1. orthorhombic AlNb in Cmmm, no. 65: r2SCAN meta-GGA lattice constant a 3.716 Å, lattice constant b 4.240 Å, lattice constant c 4.241 Å, density 5.960 g/cm³, mean distance to the nearest neighbour 2.819 Å
2. Hf6CuAg5 in Cmm2: DFT-LDA (remark: doubtful: it includes the strain energy of another functional's geometry) formation energy -0.1 eV per atom
3. rhombohedral Br₆MgSn in R3̄, no. 148, -3% (0001) biaxial strain: r²SCAN+D3(BJ) volume 27 Å³ per atom
4. Fr2MgH4 in I4/mmm: SOGGA formation energy -0.2 eV per atom
5. Hf2ZrRh in P4/mmm: HSE06 hybrid DFT density of states within about 0.2 eV of the Fermi level 0.692 states/eV per atom, mean Fermi velocity 4.231 10⁵ m/s
6. monoclinic LiNi₄Sb in C2/m, no. 12: MACE-MPA-0 (machine-learned potential) shear modulus (Hill average) 59.28 GPa, Young's modulus (Hill average) 155.8 GPa, Poisson's ratio (Hill average) 0.315, longitudinal speed of sound in a polycrystal 5.187 km/s, transverse speed of sound in a polycrystal 2.698 km/s, elastic Debye temperature 388.8 K
7. hexagonal CSi₅ in P6̄m2, no. 187, uniaxial [11̄00] strain of -1%: DFT (PBEsol) volume 16 Å³ per atom
8. MgMnSn in P4/nmm: HSE06 hybrid DFT bulk modulus 50 GPa
9. tetragonal AgTi₃ in P4/mmm, no. 123: WC density of states within about 0.2 eV of the Fermi level 1.063 states/eV per atom, mean Fermi velocity 1.929 10⁵ m/s
10. cubic AgCaGaLa in F4̄3m, no. 216, same cell size and shape as CaLaCuGa: r2SCAN meta-GGA density of states within about 0.2 eV of the Fermi level 0.598 states/eV per atom, mean Fermi velocity 4.738 10⁵ m/s
11. chalcopyrite As₂GeMg: DFT-LDA volume 24 Å³ per atom
12. cubic AsLi₁₂Sb₃ in Pm3̄m, no. 221: DFT (PBEsol) volume 16 Å³ per atom
13. Sc2SnSiO7 in Cm: DFT (PBEsol) mean electron effective mass 0.61 electron masses
14. monoclinic Cu₂Ga₂GeO₆ in C2/m, no. 12, under an applied pressure of 9 GPa: HSE06 hybrid DFT (remark: without LO-TO splitting) highest zone-center phonon frequency 768 cm⁻¹
15. rhombohedral MgO₄Sc₂ in R3m, no. 160: r²SCAN-L mean electron effective mass 0.84 electron masses
16. BeCd2ZnSe4 in R3m: HSE06 hybrid DFT calculated band gap 1.9 eV
17. monoclinic AsCd₂Ge₂P₃ in C2, no. 5, uniaxial [100] strain of +2%: HSE06 hybrid DFT (remark: without LO-TO splitting) highest zone-center phonon frequency 376 cm⁻¹
18. monoclinic As₂CdP₂SnSr₄ in Pm, no. 6: MACE-MPA-0 (machine-learned potential) formation energy -0.8 eV per atom
19. LaYCN2O2 in P3m1: DFT (PBEsol) shear modulus (Hill average) 25.55 GPa, Young's modulus (Hill average) 71.41 GPa, elastic constant C11 167.8 GPa, elastic constant C12 88.04 GPa, elastic constant C13 83.26 GPa
20. trigonal As₂HfNi₂ in P3̄m1, no. 164: DFT (PBEsol) Drude plasma energy (mean over directions) 4.936 eV, Drude plasma energy (in the basal plane) 4.896 eV, Drude plasma energy (along c) 5.015 eV, resistivity times mean free path, ρλ (mean over directions) 10.87 10⁻¹⁶ Ω m², resistivity times mean free path, ρλ (in the basal plane) 10.93 10⁻¹⁶ Ω m², resistivity times mean free path, ρλ (along c) 10.74 10⁻¹⁶ Ω m²
21. rhombohedral CoCuSr₂ in R3m, no. 160: r2SCAN meta-GGA (remark: doubtful: the cell isn't fully relaxed) net magnetic moment 0.5 μB per atom
22. Hg6S3Se2Te in P31m: DFT (PBEsol) shear modulus (Hill average) 14.02 GPa, Young's modulus (Hill average) 38.61 GPa, elastic constant C11 71.40 GPa, elastic constant C12 45.09 GPa, elastic constant C13 38.05 GPa, elastic constant C33 86.50 GPa
23. trigonal NbP₂Ti in P3̄m1, no. 164, same cell size and shape as TiWP₂: r2SCAN meta-GGA (remark: doubtful) resistivity times mean free path, ρλ (mean over directions) 12.60 10⁻¹⁶ Ω m²
24. tetragonal BiOPPb₄ in I4mm, no. 107: HSE06 hybrid DFT lowest optical phonon at the zone centre (negative if imaginary) -90.54 cm⁻¹
25. tetragonal O₄PtV in I4₁md, no. 109: TASK (remark: not the ground state; doubtful) mean electron effective mass 2.58 electron masses
26. tetragonal CsH₂NaPd in I4mm, no. 107: DFT (PBEsol) mean electron effective mass 0.32 electron masses
27. V7Rh in Im-3m: DFT (PBEsol) lowest optical phonon at the zone centre (negative if imaginary) 159.8 cm⁻¹, electron-phonon coupling constant λ 0.718, electrons' mean free path at 300 K 3.632 nm
28. hexagonal AlC₄Nb₆Ru in P6̄m2, no. 187: r2SCAN meta-GGA density 7.658 g/cm³, mean distance to the nearest neighbour 2.293 Å, lattice constant a 3.120 Å, lattice constant c 18.87 Å, mean distance from the Nb site to its first shell of neighbours 2.208 Å
29. hexagonal HgI₂Mg in P6₃/mmc, no. 194: DFT-LDA calculated band gap 2.8 eV
30. cubic RuV₂W in Fm3̄m, no. 225, under an applied pressure of 3 GPa: r2SCAN meta-GGA lattice constant a 6.029 Å, density 11.73 g/cm³, mean distance to the nearest neighbour 2.610 Å, mean distance from the Ru site to its 8 nearest neighbours 2.610 Å
31. tetragonal CGe₃Pb₄ in P4̄m2, no. 115, -3% (001) biaxial strain: r2SCAN meta-GGA lowest optical phonon at the zone centre (negative if imaginary) 25.37 cm⁻¹
32. orthorhombic IrTi in Cmcm, no. 63: AM05 volume 15 Å³ per atom [observed: IrTi (P4/mmm): volume 14.74 Å³/atom (diffraction)]